hexagonal GeSi₃ in #187, biaxially strained by +1.5% in the (112̄0) plane, cell otherwise fixed; HSE06; calculated smallest direct gap: 1.316 eV
tetragonal CaCu₂Se₄Sn in #121; PBE; calculated smallest direct gap: 0.361 eV
KNbO3 in Pm-3m; GW (G₀W₀@LDA); calculated smallest direct gap: 3.331 eV
tetragonal Ba₂O₆TiZr in #99, (001) biaxial strain, ε = +1.5%; AM05; calculated smallest direct gap: 2.382 eV
trigonal Al₈S₂Se₃Te₃ in #156; HSE06@PBE; calculated smallest direct gap: 1.820 eV
monoclinic GeO₈Si₂Zr in #10; WC; calculated smallest direct gap: 1.386 eV
tetragonal Ge₂Hf₂NiPt in #115, (001) biaxial strain, ε = +2%; GW (G₀W₀@PBE); calculated smallest direct gap: 1.020 eV
rhombohedral PbSSnTe in #160; HSE06@PBE; calculated smallest direct gap: 0.193 eV
orthorhombic MgO₂Sn in #25; PBE+D3(BJ)+U; calculated smallest direct gap: 1.463 eV
SnAs2Se2Te2, sheet; rVV10; calculated smallest direct gap: 0.494 eV
SrBi2O6 in P-31m, +3% uniaxial strain along [0001], other dimensions held; HSE06@PBE; calculated smallest direct gap: 2.873 eV
trigonal MoO₉W₂ in #164, biaxially strained by +2.4% in the (112̄0) plane, cell otherwise fixed; HSE06@PBE; calculated smallest direct gap: 2.153 eV
tetragonal NNb in #109; SCAN; calculated smallest direct gap: 0.848 eV
monoclinic InS in #12; GW (G₀W₀@PBE); calculated smallest direct gap: 2.018 eV; vs expt.: InS (β, orthorhombic): smallest direct gap = 2.58 eV
HgZn4Se4Te in Imm2; PBEsol+D3; calculated smallest direct gap: 0.630 eV
rhombohedral Ge₅N₈Si in #166, under uniaxial strain of -3.6% in the [11̄00] direction, other dimensions fixed; HSE06@PBE; calculated smallest direct gap: 3.220 eV
Hf3SiO8 in Immm, -2.25% biaxial strain in the (100) plane; LDA; calculated smallest direct gap: 2.719 eV
orthorhombic AlIn₂P₂Sb in #44, uniaxial strain ∥ [001]: +1%; PBEsol; calculated smallest direct gap: 0.247 eV
rhombohedral AsI₃ in #148, under 1 GPa; rVV10; calculated smallest direct gap: 1.944 eV
orthorhombic LaN₂OTa in #69; PBE; calculated smallest direct gap: 0.839 eV; vs expt.: LaN2OTa (alloy, Imma): band gap = 2.0 eV (optical measurement)
trigonal GaInSSe in #156, (0001) biaxial strain, ε = +1.2%; HSE06@PBE; calculated smallest direct gap: 0.933 eV
Si-I; HSE06; calculated smallest direct gap: 3.370 eV; vs expt.: smallest direct gap = 3.37 eV (298 K)
monoclinic Mo₂S₃Te₅W₂ in #6, biaxially strained by -3.6% in the (001) plane, cell otherwise fixed; PBE0@PBE; calculated smallest direct gap: 1.701 eV
trigonal GeS₄Sn in #164, sheared by +2.25% between the [112̄0] and [0001] axes; mBJ; calculated smallest direct gap: 1.819 eV
SnPtS2Se2 in P3m1, +2.4% uniaxial strain along [1-100]; r2SCAN+D3(BJ); calculated smallest direct gap: 1.343 eV
ClScTe, two-dimensional (2D) nanosheet, uniaxial strain ε_yy = +2.4%, y in-plane and ⊥ shortest lattice vector; r²SCAN; calculated smallest direct gap: 2.461 eV
trigonal AlB₂P₂Sb in #156; GW (G₀W₀@PBE); calculated smallest direct gap: 1.484 eV
3R-MoS₂, biaxially strained by +1.5% in the (0001) plane, cell otherwise fixed; GW (G₀W₀@PBE); calculated smallest direct gap: 2.118 eV
monoclinic GeSi₅ in #8; PBE0@PBE; calculated smallest direct gap: 1.642 eV
monoclinic Cd₂STe in #8; HSE06@PBE; calculated smallest direct gap: 0.844 eV
cubic perovskite O₃PbSn; HSE06; calculated smallest direct gap: 3.799 eV; vs expt.: O3PbSn (Fd-3m): band gap = 2.8 eV (powder, UV-vis diffuse reflectance)
trigonal S₅Se₃Sn₃Ti in #156, uniaxial strain ∥ [11̄00]: -1.2%; PBE+D3(BJ) (remark: doubtful: the cells may differ in a second way, such as a distortion that only some of them made, so their differences needn't come from the stated change); calculated smallest direct gap: 0.291 eV